First-principles data

| formula | symmetry | case | functional | average volume per atom [Å³/atom] | experiment |
|---|---|---|---|---|---|
| hexagonal Ru$_5$Pt$_3$ intermetallic | No. 187 | biaxial ε$_∥$ = +2.4%, (0001) plane | PBEsol | 14.4 | - |
| rutile SnO$_2$ | - | pressure: 6 GPa | PBEsol | 12.2 | SnO2 (P42/mnm) at ambient pressure: volume = 11.91 Å³/atom (diffraction) |
| tetragonal InAlO$_3$ (indium aluminum oxide) | No. 140 | - | PBEsol | 9.9 | - |
| orthorhombic CoIrNiAl intermetallic | No. 47 | - | PBEsol | 12.0 | - |
| CsRbSbTlCl6 | F-43m | - | PBEsol | 34.5 | - |
| Mg6S2Se3Te | P3m1 | - | LDA | 25.1 | - |
| tetragonal ordered Cu$_2$Cd$_{0.5}$Zn$_{0.5}$SnS$_4$ | No. 111 | biaxial ε$_∥$ = -0.5%, (001) plane | PET-MAD-S 1.6 (machine-learned potential) | 20.5 | - |
| orthorhombic Nb$_2$Ru$_4$CuAl$_3$ intermetallic | No. 38 | biaxial ε$_∥$ = -1.6%, (010) plane | LDA | 13.7 | - |
| orthorhombic FeNiB (iron nickel boride) | No. 38 | ε_[001] = +1%, uniaxial | MACE-MPA-0 (machine-learned potential) | 9.0 | - |
| Ti2AlN | P63/mmc | -3% biaxial strain in the (0001) plane | PBE | 12.7 | - |
| rhombohedral Ba$_2$LaSbO$_6$ | No. 148 | biaxial ε$_∥$ = +2%, (0001) plane | LDA | 15.8 | - |
| tetragonal CaAgNiP$_2$ (calcium silver nickel phosphide) | No. 119 | - | BLYP | 17.8 | - |
| RhCu2Al6 | C2/m | +2% uniaxial strain along [100] | r2SCAN | 16.5 | - |
| tetragonal ordered AlAs$_{0.5}$Sb$_{0.5}$ | No. 115 | ε_[110] = -2%, uniaxial | PBE+D3(BJ) | 25.7 | - |
| dreyerite (BiVO$_4$) | - | - | PET-OMAD-S (machine-learned potential) | 14.2 | volume = 14.63 Å³/atom (diffraction) |
| trigonal RhCuAl intermetallic | No. 156 | pressure: 9 GPa | LAK | 13.2 | - |